Simulation summary

Task: estimate the HSE06 hybrid DFT result for Fe2AcYO6 in Cm, monoclinic.
Answer: theoretical band gap 3.59 eV

Task: estimate the r2SCAN+rVV10 result for RbSb2Cl7 in P-1, triclinic.
Answer: distance to the next valence band 0.01 eV

Q: What does r2SCAN+U give for WTl2KF6 in P2_1/c, monoclinic?
A: The Curie temperature is 0.65 K, the mean field temperature is 0.83 K, the Curie Weiss temperature is 0.83 K, the magnon bandwidth is 0.23 meV, the spin wave stiffness is 0.94 meV Å² and the exchange stiffness is 0.01 pJ/m.

Q: What does r2SCAN meta-GGA give for ZrPdCu4 in F-43m?
A: The nearest neighbours (Cu–Cu) is 2.41 Å, the nearest neighbours (Pd–Cu) is 2.84 Å and the nearest neighbours (Zr–Cu) is 2.85 Å.

Q: What does HSE06 hybrid DFT give for MgGeO3 (magnesium metagermanate) in Pmma, orthorhombic?
A: The theoretical least direct gap is 4.53 eV and the theoretical band gap with spin-orbit coupling is 3.96 eV.
Experimentally, MgGeO3 (Pbca) has an optical gap of 5.68 eV (polycrystal, 295 K, diffuse reflectance).

Task: estimate the r2SCAN meta-GGA result for AlNi7Ge2 in I4/mmm, tetragonal.
Answer: interband ε2 (3 eV) 9.7 and interband ε2 (5 eV) 6.5

Task: estimate the r2SCAN meta-GGA result for Pd4SrGe12 in Im-3, cubic.
Answer: unscreened plasma energy of free electrons 3.43 eV, lowest plasmon 16.50 eV, plasmonic quality −ε1/ε2 at 633 nm 0.06, sunlight absorbed by an opaque piece 34 %, daylight through a 10 nm film 18 % and mean interband ε2 from 800 to 2500 nm 60

Q: What does r2SCAN meta-GGA give for Ir4MgSi6 in I-42m, tetragonal?
A: The reflectance (450 nm) is 35 %, the reflectance (550 nm) is 34 %, the reflectance (633 nm) is 34 % and the reflectance (650 nm) is 33 %.

Q: What does r2SCAN meta-GGA give for ZnAgLa2 in Fm-3m, cubic?
A: The states at the Fermi level is 1.06 per eV per atom.

Task: estimate the r2SCAN meta-GGA result for RuDyAsO in P4/nmm, tetragonal.
Answer: electrons per atom (filled shells, Dy 5d) 1.4, band centre from the Fermi level (filled shells, Dy 5d) -4.70 eV, electrons per atom (filled shells, Ru 4d) 7.5, band centre from the Fermi level (filled shells, Ru 4d) -2.46 eV, electrons per atom (filled shells, As 4s) 1.6 and band centre from the Fermi level (filled shells, As 4s) -11.77 eV

Q: What does r2SCAN+rVV10 shifted to the HSE06 gap give for YInTe2 in P3m1?
A: The refractive index at 589 nm (across c) is 3.53 and the refractive index at 589 nm (along c) is 4.51.

Q: What does r2SCAN meta-GGA give for Rh2SrF11 in I4/mcm, tetragonal?
A: The hole mass (in the ab plane) is 6.0 m_e.

Task: estimate the r2SCAN meta-GGA result for Au2CoY6 in P2_1/c, monoclinic.
Answer: formation energy -0.42 eV per atom

Q: What does r2SCAN meta-GGA give for BaPtAg in P-6m2?
A: The plasma frequency is 3.97 eV, the rms Fermi velocity is 7.16 ×10⁵ m/s, the resistivity times mean free path is 22.4 ×10⁻¹⁶ Ω m², the lowest plasma frequency is 2.48 eV, the highest plasma frequency is 4.53 eV and the resistivity times mean free path along best axis is 16.8 ×10⁻¹⁶ Ω m².

Q: What does r2SCAN meta-GGA give for Be2BaCs2F8 in R-3m, rhombohedral?
A: The mean Bader basin volume (Cs) is 31.1 Å³, the mean Bader basin volume (Ba) is 24.7 Å³, the mean Bader basin volume (Be) is 1.3 Å³ and the mean Bader basin volume (F) is 15.7 Å³.

Task: estimate the r2SCAN meta-GGA result for TlSb(AsO4)2 in P-3.
Answer: electron effective mass 0.87 electron masses

Task: estimate the HSE06 hybrid DFT result for Pb2ZrTiO6 (PZT 50/50) in R3m, rhombohedral.
Answer: theoretical least direct gap 3.93 eV, theoretical band gap with spin-orbit coupling 3.68 eV and theoretical least direct gap with spin-orbit coupling 3.68 eV

Task: estimate the r2SCAN meta-GGA result for Sn2NiMg2 in C2/m, monoclinic (remark: metallic, and in good metals electrons carry most of the heat).
Answer: bulk over shear modulus 3.96, longitudinal sound speed 3.74 km/s, transverse sound speed 1.62 km/s, mean sound speed 1.83 km/s, Debye temperature 199 K and minimum lattice thermal conductivity 0.52 W/(m K)

Task: estimate the r2SCAN meta-GGA result for Ca2Ir3As4 in Fmmm.
Answer: reflectance (450 nm) 48 %, reflectance (550 nm) 46 %, reflectance (633 nm) 45 % and reflectance (650 nm) 45 %

Q: What does r2SCAN meta-GGA give for GaIrMg4 in I4/mcm, tetragonal?
A: The permittivity at 633 nm (ε1) is -7.7 and the permittivity at 633 nm (ε2) is 17.

Q: What does r2SCAN+rVV10 give for Ti3TeS8 in R-3m, rhombohedral?
A: The field gradient Vzz (Ti) is 1.23 ×10²¹ V/m², the field gradient's asymmetry (Ti) is 0.71, the quadrupole coupling size (Ti) is 7.36 MHz, the highest NQR line (Ti) is 1.49 MHz, the field gradient Vzz (Te) is -5.86 ×10²¹ V/m² and the field gradient's asymmetry (Te) is 0.00.

Task: estimate the r2SCAN meta-GGA result for Ni2SrGeN in Cmcm, orthorhombic.
Answer: field gradient Vzz (Sr) -5.67 ×10²¹ V/m², field gradient's asymmetry (Sr) 0.84, quadrupole coupling size (Sr) 41.8 MHz, highest NQR line (Sr) 6.55 MHz, field gradient Vzz (Ni) 1.67 ×10²¹ V/m² and field gradient's asymmetry (Ni) 0.47

Task: estimate the r2SCAN meta-GGA result for Ba9In3N2 in P-3m1.
Answer: magnetisation 0.056 T and spin polarisation at Fermi level -68 %

Q: What does r2SCAN meta-GGA give for CsNdP4O12 in P21/c?
A: The nearest neighbours (P–O) is 1.48 Å, the nearest neighbours (Nd–O) is 2.39 Å and the nearest neighbours (Cs–O) is 3.08 Å.

Q: What does r2SCAN meta-GGA give for NiTa2B2 in Immm, orthorhombic?
A: The states at the Fermi level per eV per atom of its element (Ta 5d) is 0.53, the states at the Fermi level per eV per atom of its element (Ni 3d) is 0.70 and the states at the Fermi level per eV per atom of its element (B 2p) is 0.14.

Task: estimate the r2SCAN meta-GGA result for YMgRh in Pnma.
Answer: shear modulus 31.3 GPa, Young's modulus 83.7 GPa, Poisson ratio 0.34, density 5.82 g/cm³, hydrostatic bulk modulus 86.2 GPa and universal anisotropy index 0.42

Q: What does r2SCAN meta-GGA give for FeLiRbSe2 in I-4m2, tetragonal?
A: The hole mass (in the ab plane) is 6.4 m_e and the hole mass (along c) is 39 m_e.

Task: estimate the r2SCAN meta-GGA result for Zn2CuY8 in C2/m, monoclinic.
Answer: volume 26.9 Å³ per atom

Q: What does r2SCAN meta-GGA give for NiCo2FeN in P4/mmm, tetragonal?
A: The unscreened plasma energy of free electrons is 3.41 eV, the lowest plasmon is 12.66 eV, the sunlight absorbed by an opaque piece is 45 %, the daylight through a 10 nm film is 25 %, the width of hyperbolic range is 0.00 eV and the mean interband ε2 from 800 to 2500 nm is 35.

Q: What does r2SCAN meta-GGA give for W2CaSi2C in P4/mmm, tetragonal?
A: The interband ε2 (3 eV) is 13 and the interband ε2 (5 eV) is 9.7.

Task: estimate the r2SCAN meta-GGA result for Ti3Co4In in R-3m.
Answer: permittivity at 633 nm (ε1) 14 and permittivity at 633 nm (ε2) 29

Q: What does r2SCAN shifted to the HSE06 gap give for CuTl2AsO4 in P2_1, monoclinic?
A: The refractive index at 589 nm (at 43° from c) is 2.17, the refractive index at 589 nm (along b) is 2.25 and the refractive index at 589 nm (at 35° from a) is 2.26.